Computed values

When orthorhombic N3S4Br (Cmcm) is calculated with r²SCAN+D4, the formation energy is 0.40 eV per atom.

When tetragonal Y2Bi (I4/mmm) (no spin) is calculated with r²SCAN, the formation energy is -0.72 eV per atom.

When monoclinic LiCoPdF6 (C2/m) is calculated with r²SCAN, the formation energy is -2.13 eV per atom.

We ran r²SCAN+rVV10 on monoclinic CaPdO2 (C2/m) and found that its formation energy is -1.91 eV per atom.

We ran r²SCAN+U on CoCrF6 (P21/c) and found that its formation energy is -2.58 eV per atom.

When monoclinic CsAuS2 (P2/c) is calculated with r²SCAN, the formation energy is -0.67 eV per atom.

We ran r²SCAN+U+rVV10 on β-TiBr3 and found that its formation energy is -1.41 eV per atom. Experiment gives TiBr3 (phase not stated) a formation enthalpy of -548.5 kJ/mol (298 K).

When LiIrSi (I4mm) is calculated with PBE, the formation energy is -0.53 eV per atom.

We ran r²SCAN on rhombohedral Fe3RhO6 (R3) and found that its formation energy is -1.47 eV per atom.

We ran PBE on Ti2Sn (I4/mmm) and found that its formation energy is -0.28 eV per atom.

When monoclinic Li4ZrTiO6 (C2/m) is calculated with r²SCAN, the formation energy is -2.90 eV per atom.

When SrGe2O5 (Cmce) is calculated with HSE06, the formation energy is -2.09 eV per atom.

We ran r²SCAN+U+rVV10 on orthorhombic Zn2FeOCl5 (Pmm2) and found that its formation energy is -1.36 eV per atom.

We ran r²SCAN on Ho3Pd8Sb4 (Pm-3m) and found that its formation energy is -0.80 eV per atom.

When tetragonal KTbTe4 (P4/nbm) is calculated with r²SCAN, the formation energy is -1.11 eV per atom.

We ran r²SCAN+rVV10 on Cu2GaSe2I (Cmc21) and found that its formation energy is -0.38 eV per atom.

When rhombohedral Tl2Pb(SeO4)2 (R-3m) is calculated with r²SCAN, the formation energy is -0.98 eV per atom.

When (Cl2O2)(BrCl)2 (C2) is calculated with r²SCAN+D3, the formation energy is 0.10 eV per atom.

We ran r²SCAN on tetragonal LiPd5Zn4 (P4/mmm) and found that its formation energy is -0.57 eV per atom.

We ran r²SCANh on tetragonal NaZnAs (P4/nmm) and found that its formation energy is -0.56 eV per atom.

When cubic SrB12 (Fm-3m) is calculated with PBE, the formation energy is -0.05 eV per atom.

We ran r²SCAN on tetragonal RbCuI2 (I-4m2) and found that its formation energy is -0.93 eV per atom.

We ran r²SCAN on Li2NdTe2 (P-3m1) and found that its formation energy is -1.33 eV per atom.

We ran PBE on tetragonal LaRuGe3 (I4mm) and found that its formation energy is -0.62 eV per atom.

When orthorhombic LaMnO3 (Fdd2) is calculated with PBE, the formation energy is -2.44 eV per atom. Experimentally, LaMnO3 (Pnma) has a formation enthalpy of -1425 kJ/mol (298.15 K, experimental standard enthalpy).

When monoclinic NaZnBeF5 (C2/c) is calculated with r²SCAN, the formation energy is -3.06 eV per atom.

We ran r²SCAN on cubic LaIrSi (P2_13) and found that its formation energy is -1.10 eV per atom.

We ran r²SCAN+rVV10 on V2NiSb2 (P-6m2) and found that its formation energy is -0.22 eV per atom.

When monoclinic Cs2FeGaS4 (C2) is calculated with r²SCAN+rVV10, the formation energy is -1.13 eV per atom.

When collinsite (Ca2Mg(PO4)2·2H2O) is calculated with r²SCAN+rVV10, the formation energy is -2.49 eV per atom.

We ran HSE06+D3 on BeIBr (Cmc21) and found that its formation energy is -0.85 eV per atom.

We ran r²SCANh on HgSO4 (I41/amd) and found that its formation energy is -1.08 eV per atom. When HgSO4 (orthorhombic, Pmn21) is measured, the formation enthalpy is -704.2 kJ/mol (298 K).